Ba3ZrRu2O9 (P63/mmc), neutral Ba-site vacancy (VBa) (site 2 of 2), 30-atom cell, chemical potentials of the pure elements by PET-OMAD-S (machine-learned potential) -> formation energy 6.12 eV
LaRuSn3 (I4mm), In-for-Sn substitution (InSn) (6-fold site), 1/15 substitution by PBEsol -> electronic density of states near the Fermi level (within about 0.4 eV) 0.462 states/eV per atom
Mg3PdAu (Cmcm), (010) face, slab thickness = 7.9 Å by PBEsol -> γ_surf 0.75 J/m^2
Mg4WTe3O16 (C2) by PET-OMat-S+D3(BJ) (machine-learned potential) -> bulk modulus K 134 GPa
niobium (Fd-3m) by HISS -> calculated bandgap 0.00 eV [measured: Nb (Im-3m): band gap = 0 eV (a metal, no gap)]
Sc7Cl12 (R-3), Al-for-Sc substitution (AlSc) (6-fold site), 1/14 substitution by SevenNet-l3i5 (machine-learned potential) -> substitution energy 2.66 eV
TaNbN (P21/m), (010) face, slab thickness = 6.2 Å by PET-OMAD-S (machine-learned potential) -> γ_surf 2.77 J/m^2
MnFe6Al5 (Cmmm) by SevenNet-l3i5 (machine-learned potential) -> V/N 11.8 Å³ per atom
Rh5GaS8 (F222), Se substituting for S (next to 1 Ga and 3 Rh), 1 in 16 by PET-OMAD-S (machine-learned potential) (remark: doubtful) -> substitution energy 0.36 eV
Nb5GaSn2 (C2/c), neutral Nb-site vacancy (VNb) (15-fold site), supercell of 32 atoms by r2SCAN -> electronic density of states near the Fermi level (within about 0.4 eV) 0.606 states/eV per atom
ordered Ge0.4Si0.6 (C2/c), (110) face, 14.0 Å layer with hydrogen surface passivation by HSE06 -> calculated minimum direct energy gap 2.344 eV
GaAl2N3 (C2/m), (100) surface, 18.5 Å film by optB88-vdW -> calculated minimum direct energy gap 1.889 eV [measured: GaAl2N3 (alloy, P63mc): band gap = 4.87 eV (film, optical transmittance and reflectance)]
Pb7SnS6Se2 (P-1), Bi-for-Pb substitution (BiPb) (next to 5 S and 1 Se), 1/14 substitution by MS2 (remark: doubtful: it includes the strain energy of another functional's geometry) -> substitution energy 0.98 eV
Zn4STeSe2 (Pm) by HSE06 -> threshold energy for strong absorption (10 per micrometer) 3.654 eV, optical reflectivity at a wavelength of 589 nm 21.97 %, refractive index n (λ = 589 nm) 2.764, extinction coefficient at 589 nm 0.015, refractive index n (λ = 193 nm) 3.139, extinction coefficient at 193 nm 2.510
HfTiW2O8 (Cm) by r2SCAN+rVV10 (remark: doubtful: it includes the strain energy of another functional's geometry) -> excess enthalpy over a mechanical mixture of C2/m HfWO4 and C2/m TiWO4 9.930 meV/atom
ordered WSe0.5Te1.5, 2D sheet by r2SCAN (remark: doubtful) -> ionization potential 5.08 eV